Pb2 Sn1 Sr1 Te4 (P4/mmm, tetragonal) was studied in PET-OMat-S (machine-learned potential), where its volume equals 35.6 Å³/atom.

Co1 Ni2 Pt3 Si3 (Imm2, orthorhombic) (uniaxial strain ∥ [001]: +0.5%) was studied in PBEsol, where its volume equals 13.2 Å³/atom.

Within OFR2, Mo1 Ti1 V4 (F-43m, cubic) is found to have a volume of 14.2 Å³/atom.

Ba3NiO4 (R-3c) was studied in PBEsol, where its volume equals 17.8 Å³/atom.

As1 Sb2 Te2 (C2/m, monoclinic) was studied in rev-vdW-DF2, where its volume equals 29.9 Å³/atom.

B1 Ca1 Cu1 Pt3 (P6/mmm, hexagonal) was studied in OFR2, where its volume equals 15.4 Å³/atom.

Mo1 Ni1 Ru1 W1 (Pmm2, orthorhombic) was studied in r²SCAN, where its volume equals 13.9 Å³/atom.

ordered Ba2AlGeAs0.5P0.5 (Pm, monoclinic) was studied in MACE-MPA-0 (machine-learned potential) (remark: doubtful: it relaxed to a cell whose proportions differ from the given one's by over 8%), where its volume equals 33.5 Å³/atom.

Within rVV10, C1 F1 N1 (I4mm, tetragonal) (at p = 4 GPa) is found to have a volume of 12.8 Å³/atom.

Within SevenNet-0 (machine-learned potential), Bi3 O9 Ru2 Sc1 (C2/m, monoclinic) is found to have a volume of 13.5 Å³/atom.

Mn2 Ni1 O8 (P-3, trigonal) (parallel spin alignment) was studied in rev-vdW-DF2, where its volume equals 13.0 Å³/atom.

In1 La1 Zn2 (Fm-3m, cubic) was studied in r²SCAN, where its volume equals 22.0 Å³/atom.

Within SevenNet-l3i5 (machine-learned potential), Hg4ZnSe4Te (Imm2) (-1% biaxial strain in the (001) plane) is found to have a volume of 30.3 Å³/atom.

C1 Hf3 N2 Nb1 (Imm2, orthorhombic) was studied in PBEsol, where its volume equals 13.0 Å³/atom.

Au1 Li3 S2 (R32, rhombohedral) was studied in LDA, where its volume equals 21.0 Å³/atom. As measured, Au1 Li3 S2 (Ibam) has a volume of 17.04 Å³/atom (153 K, diffraction).

Hf1 S2 Se4 Ta2 (P3m1, trigonal) was studied in rev-vdW-DF2, where its volume equals 22.6 Å³/atom.